{"compound": "Pb2ZrTiO6", "space_group": "Cm", "system": "-4.5% biaxial strain in the (010) plane", "method": "HSE", "calculated smallest direct gap [eV]": 3.171, "energy relative to the unstrained cell [meV/atom]": 45.40, "mean in-plane stress, positive in tension [GPa]": -12.61}
{"compound": "1T-HfSe₂", "system": "+0.8% [1-100] uniaxial strain", "method": "DD-PBE0", "calculated smallest direct gap [eV]": 1.999, "measured": "unstrained HfSe2 (1T, P-3m1): smallest direct gap 2.02 eV (reflectivity)"}
{"compound": "ordered Na₂S₀.₅Se₀.₅", "space_group": "R-3m, #166", "method": "HSE", "calculated smallest direct gap [eV]": 3.142}
{"compound": "GeS₂", "space_group": "P6₃mc, #186", "system": "at the lattice parameters of TiS₂", "method": "HSE06+D3(BJ)", "calculated smallest direct gap [eV]": 1.666}
{"compound": "PbZn₃S₄", "space_group": "P-43m, #215", "method": "DD-r2SCANH", "calculated smallest direct gap [eV]": 2.929}
{"compound": "B2PAs", "space_group": "P-4m2", "system": "at 16 GPa", "method": "DSH", "calculated smallest direct gap [eV]": 1.900}
{"compound": "YAlO₃", "space_group": "R3c, #161", "system": "at the lattice parameters of BiAlO₃", "method": "r2SCAN+D3(BJ)-ATM", "calculated smallest direct gap [eV]": 5.865}
{"compound": "YInOSe₂", "space_group": "P4/nmm, #129", "method": "GGA-PBEsol", "calculated smallest direct gap [eV]": 0.732}
{"compound": "B₅Bi₂As₂Sb", "space_group": "R3m, #160", "system": "+1% biaxial strain parallel to (0001)", "method": "HSE", "calculated smallest direct gap [eV]": 0.958}
{"compound": "BeZnSnSiP4", "space_group": "I-4", "system": "on the lattice of BeCdSnSiP4", "method": "HSE", "calculated smallest direct gap [eV]": 2.137}
{"compound": "Al2CTe", "space_group": "I-42d", "method": "r²SCAN", "calculated smallest direct gap [eV]": 1.084}
{"compound": "ε-In₂S₃", "method": "WC", "calculated smallest direct gap [eV]": 0.536, "measured": "In2S3 (β, I41/amd): smallest direct gap 2.03 eV (300 K, optical)"}
{"compound": "ScInAl₂O₆", "space_group": "P-3m1, #164", "system": "under 8 GPa", "method": "HSE", "calculated smallest direct gap [eV]": 5.172}
{"compound": "PbCdTe₂", "space_group": "P3m1, #156", "method": "DFT-LDA", "calculated smallest direct gap [eV]": 1.034}
{"compound": "weberite-type La₃TaO₇", "space_group": "Cmcm, #63", "system": "+0.5% [100] uniaxial strain", "method": "AM05", "calculated smallest direct gap [eV]": 3.631, "measured": "unstrained La3TaO7 (orthorhombic weberite, Cmcm): band gap 4.6 eV"}
{"compound": "chalcopyrite LiInS₂", "space_group": "I-42d, #122", "method": "HSE", "calculated smallest direct gap [eV]": 3.296, "hole mass (harmonic mean over directions) [m_e]": 0.723, "measured": "LiInS2 (orthorhombic, Pna21): band gap 3.57 eV (direct)"}
{"compound": "Sc2InGaN4", "space_group": "P2/m", "system": "+2.4% biaxial strain in the (001) plane", "method": "rev-vdW-DF2", "calculated smallest direct gap [eV]": 1.780}
{"compound": "BSi₂P", "space_group": "I-42d, #122", "system": "under 8 GPa", "method": "M06-SX", "calculated smallest direct gap [eV]": 0.777}
{"compound": "InGaAlN₃", "space_group": "Cm, #8", "method": "GGA-PBEsol", "calculated smallest direct gap [eV]": 1.250}
{"compound": "BaAl2Te4", "space_group": "Cccm", "method": "DD-RSH-CAM", "calculated smallest direct gap [eV]": 2.751}
{"compound": "RbKO", "space_group": "F-43m, #216", "method": "GGA-PBEsol", "calculated smallest direct gap [eV]": 2.259}
{"compound": "ordered Mg₁.₅Zn₀.₅TiO₄", "space_group": "R-3m, #166", "method": "DD-RSH-CAM+SOC", "calculated smallest direct gap [eV]": 7.712}
{"compound": "ordered Cd₀.₅Hg₀.₅Se₀.₂₅S₀.₅Te₀.₂₅", "space_group": "Pm, #6", "system": "+2% uniaxial deformation along [010], cell otherwise fixed", "method": "HSE", "calculated smallest direct gap [eV]": 0.348}
{"compound": "Ca₂SnSe₂S", "space_group": "Imm2, #44", "method": "GGA-PBEsol", "calculated smallest direct gap [eV]": 1.273}